DFT results

When Si0.5Ge0.5 (diamond-type random alloy, Fd-3m) is measured, the highest zone-centre phonon is 490 cm⁻¹ (film, 300 K, Raman scattering). When zinc-blende SiGe (F-43m) (-1.2% biaxial strain in the (110) plane) is calculated with Tersoff (force field) (remark: without LO-TO splitting), the highest zone-center phonon is 460 cm-1.